Task: estimate the N12 result for the Ga3AuLa3Ge2(10-10) surface (space group P-62m) (12.6 Å film).
Answer: calculated band gap 0.00 eV

Q: What does WC give for MnCsBr3 (space group P63/mmc) (remark: not the ground state)?
A: The calculated band gap is 1.00 eV.

Task: estimate the DD-r²SCANH result for Li3NaC2O6 (space group P-3m1).
Answer: calculated band gap 7.85 eV

Task: estimate the PBEsol+D3(BJ)-ATM result for LaScSe3 (space group P21/m).
Answer: calculated band gap 0.82 eV

Task: estimate the DFT (PBEsol) result for the Sn4In2PdSr2(101) surface (space group I4/mmm) (11.4 Å film).
Answer: calculated band gap 0.00 eV

Task: estimate the DFT (PBEsol) result for the (100) surface of Ta3Pd (space group Cmmm) (6.9 Å film).
Answer: calculated band gap 0.00 eV

Q: What does DFT-LDA give for a 2D sheet of MnCuYTe3 (space group Cmcm) (1 layer)?
A: The calculated band gap is 0.00 eV.

Q: What does HSE06 hybrid DFT give for the (11-20) surface of Cr4InAlC2 (space group P-6m2) (5.7 Å film)?
A: The calculated band gap is 0.00 eV.

Q: What does DFT-LDA give for the SnCuBa(100) surface (space group P4/nmm) (11.7 Å film)?
A: The calculated band gap is 0.00 eV.

Task: estimate the HSEsol result for a 2D sheet of Sn4HfS9Se (space group Cm) (2 layers).
Answer: calculated band gap 1.35 eV

Task: estimate the r2SCAN meta-GGA result for Ba2CN2BrCl (space group P1).
Answer: calculated band gap 4.39 eV

Task: estimate the HSE06 hybrid DFT result for the (100) surface of AuAg5Zn6 (space group C2/m) (6.8 Å film).
Answer: calculated band gap 0.00 eV

Q: What does HSE12s give for the (10-11) surface of LaLuO3 (space group R-3) (9.6 Å film)?
A: The calculated band gap is 3.96 eV.
As measured, LaLuO3 (Pnma) has an optical gap of 5.6 eV (at an unstated temperature, on a single crystal).

Task: estimate the r²SCAN+D3(BJ) result for a 2D sheet of ZnPS3 (space group R-3) (2 layers).
Answer: calculated band gap 2.66 eV
Experimentally, bulk ZnPS3 (C2/m) has a band gap of 3.3 eV (optical absorption).

Q: What does DFT-LDA give for Sc3SiSe2 (space group Immm)?
A: The calculated band gap is 0.00 eV.

Task: estimate the r2SCAN meta-GGA result for VK2Cl3F (space group Immm) (remark: not the ground state).
Answer: calculated band gap 1.27 eV

Task: estimate the vdW-DF3-opt1 result for a (010) slab of TiInAgS3 (about 8 Å thick (on the ordered crystal's own axes), with Tl for the outermost In).
Answer: calculated band gap 0.00 eV

Q: What does HSEsol give for SnGeTeS3 (space group P1)?
A: The calculated band gap is 2.09 eV.

Q: What does HSE12s give for the GaPtNb6(100) surface (space group I4/mmm) (7.1 Å film)?
A: The calculated band gap is 0.00 eV.

Q: What does HSE03 give for a sheet of BiSb2GaTe6 (space group Cm) (2 layers)?
A: The calculated band gap is 0.70 eV.

Q: What does HSE12s give for Ag3Pt2 (space group R-3m)?
A: The calculated band gap is 0.00 eV.

Task: estimate the HSE06 hybrid DFT result for a (100) slab of Ni2PdZr2 (about 10 Å thick (on the ordered crystal's own axes), with Cu for the outermost Ni).
Answer: calculated band gap 0.00 eV

Q: What does HSE06 hybrid DFT give for PbCaTe2 (space group P4/mmm)?
A: The calculated band gap is 1.40 eV.

Task: estimate the BLYP result for the CaCsBr3(100) surface (space group Cmcm) (8.6 Å film).
Answer: calculated band gap 3.57 eV